Computed values

When InIr2Mg (Fm-3m, No. 225) is calculated with DFT-r2SCAN, the density is 13.81 g/cm³, the energy above competing phases is 15 meV/atom, the cohesive energy is 4.92 eV/atom and the states at Fermi level is 0.26 per eV per atom.

We ran evGW0 from r²SCAN on Na2ZnBr4 (I-42m) and found that its least direct gap by evGW0 is 7.12 eV.

When ordered Cs0.5Li0.5Br (I-42d, No. 122) is calculated with DFT-r2SCAN, the volume is 34.4 Å³/atom.

We ran DFT-r2SCAN on Rh3Y2GeH2 (R-3m, No. 166) and found that its volume is 14.3 Å³/atom.

We ran DFT-r2SCAN on Li2RbCsO2 (Immm, No. 71) and found that its density is 3.18 g/cm³, its energy above competing phases is 101 meV/atom and its cohesive energy is 3.15 eV/atom.

When BeLiP (P4/nmm, No. 129) is calculated with DFT-HSE06, the theoretical band gap is 1.77 eV.

When PdK2F4 (C2/m, No. 12) is calculated with DFT-r2SCAN, the volume is 17.2 Å³/atom.

We ran DFT-HSE06 on MgGeO3 (R-3c) and found that its theoretical band gap is 4.83 eV. In experiments on MgGeO3 (Pbca), the optical gap is 5.68 eV (polycrystal, 295 K, diffuse reflectance).

We ran r²SCAN+rVV10 on CaBa2I3Cl3 (P31m, No. 157) and found that its formation energy is -2.46 eV/atom.

When pyrite-type OsTe2 (element: Te) is calculated with r²SCAN+rVV10, harmonic, the root-mean-square displacement of Te along one axis at 298 K by r2SCAN with dispersion forces is 0.056 Å.

When Ti8Nd6O25 (C2/c, No. 15) is calculated with DFT-r2SCAN, the formation energy is -3.53 eV/atom.

When V2S5 (C2/m, No. 12) is calculated with DFT-PBEsol, the density is 3.52 g/cm³ and the states at Fermi level is 0.56 per eV per atom. In experiments on V2S5 (phase not stated), the density is 3 g/cm³ (288 to 298 K).

When PdK2O2 (Immm, No. 71) is calculated with r²SCAN+rVV10, without spin-orbit coupling, the electron effective mass is 3.43 m_e.

We ran DFT-HSE06 on CdBi2S4 (C2/m, No. 12) and found that its theoretical least direct gap is 2.23 eV.

When Na4SnO3 (Cc) is calculated with DFT-r2SCAN, the density is 3.25 g/cm³, the energy above competing phases is -35 meV/atom and the cohesive energy is 3.55 eV/atom.

We ran r²SCAN+rVV10 on LuK2F5 (Cmcm, No. 63) and found that its density is 4.45 g/cm³, its energy above competing phases is 28 meV/atom and its cohesive energy is 5.11 eV/atom.

We ran DFT (LDA) on CuMg2 (Pnma, No. 62) and found that its formation energy is 0.01 eV/atom. Experimentally, CuMg2 (orthorhombic, Fddd) has a formation enthalpy of -29.5 kJ/mol, or -0.102 eV/atom (298 K).

We ran DFT-r2SCAN on AlCuYb (P-62m, No. 189) and found that its formation energy is -0.39 eV/atom.

When GaGeSe (P63mc, No. 186) is calculated with r²SCAN+rVV10, the mean electron mass within the layers is 0.13 mₑ.

When Pb2BaSb2 (R3m, No. 160) is calculated with r²SCAN+rVV10, the theoretical least direct gap is 0.26 eV.

We ran HSE06+D3 on AlTeBr3Cl4 (P213, No. 198) and found that its theoretical band gap is 3.95 eV.

We ran r²SCAN+rVV10 on SnSb4Te7 (P-3m1) and found that its volume is 32.6 Å³/atom.

We ran DFT-HSE06 on double perovskite Cs2AgInBr6 (Fm-3m) and found that its theoretical band gap is 1.28 eV. Measurements on Cs2AgInBr6 (Fm-3m) find an optical gap of 2.36 eV (powder, diffuse reflectance).

We ran r²SCAN+rVV10 on PtPr (Pnma, No. 62) and found that its volume is 24.2 Å³/atom.

We ran Boltzmann equation in PET-MAD, on a structure that the potential relaxed and DFT didn't on Cd2CaSb2 (P-3m1, No. 164) (temperature: 300, grain: 50) and found that its share of the lattice thermal conductivity that is tunnelling between modes at 300 K by the Boltzmann equation in a learned potential is 9 %, its share of the heat-carrying phonons' scattering that is by four-phonon collisions at 300 K by the Boltzmann equation in a learned potential is 11 %, its free path beyond which half of the heat is carried at 300 K by the Boltzmann equation in a learned potential is 27.7 nm and its mean lattice thermal conductivity in grains of 50 nm at 300 K by the Boltzmann equation in a learned potential is 1.01 W/(m K).

When ZnBaPF (P4/nmm, No. 129) (element: Zn) is calculated with PBEsol, harmonic, the lowest optical phonon at Γ (negative if imaginary) by PBEsol is 75 cm⁻¹, the highest phonon at Γ without the LO shift by PBEsol is 317 cm⁻¹, the lowest phonon among the waves that double the cell (negative if imaginary) by PBEsol is 44 cm⁻¹, the most imaginary phonon (negative, or 0 if there is none) by PBEsol is 0 cm⁻¹, the top of the phonon spectrum by PBEsol is 365 cm⁻¹ and the mean phonon frequency by PBEsol is 175 cm⁻¹.

We ran DFT-PBEsol on TaCaB4 (P6/mmm, No. 191) and found that its volume is 10.2 Å³/atom.

We ran DFT-PBEsol on HgRhSr2 (Fm-3m, No. 225) and found that its density is 7.71 g/cm³ and its states at Fermi level is 0.57 per eV per atom.

We ran DFT-r2SCAN on leiteite (ZnAs2O4) and found that its density-of-states mass of the electrons is 2.89 mₑ, its electron mass in the lightest direction is 0.66 mₑ, its electron mass in the heaviest direction is 11.11 mₑ, its electrons' distance to the next band at their edge is 0.05 eV, its density-of-states mass of the holes is 5.50 mₑ and its hole mass in the lightest direction is 2.10 mₑ.

When VCrSi4 (F222) is calculated with DFT-r2SCAN, the formation energy is -0.32 eV/atom.

When Ni6NbTe2 (I4mm, No. 107) is calculated with DFT-r2SCAN, the width of the hyperbolic range of photon energy is 0.00 eV, the chroma C* is 3, the lightness L* is 80, the redness a* is 2, the yellowness b* is 2 and the least plasma energy over polarisations is 2.03 eV.

We ran DFT-r2SCAN on FeLu2N3 (Immm, No. 71) and found that its hole mass in the heaviest direction is 1.69 mₑ, its holes' distance to the next band at their edge is 0.15 eV, its electrons' least distance to the next band, among the states near their edge is 0.32 eV and its holes' least distance to the next band, among the states near their edge is 0.00 eV.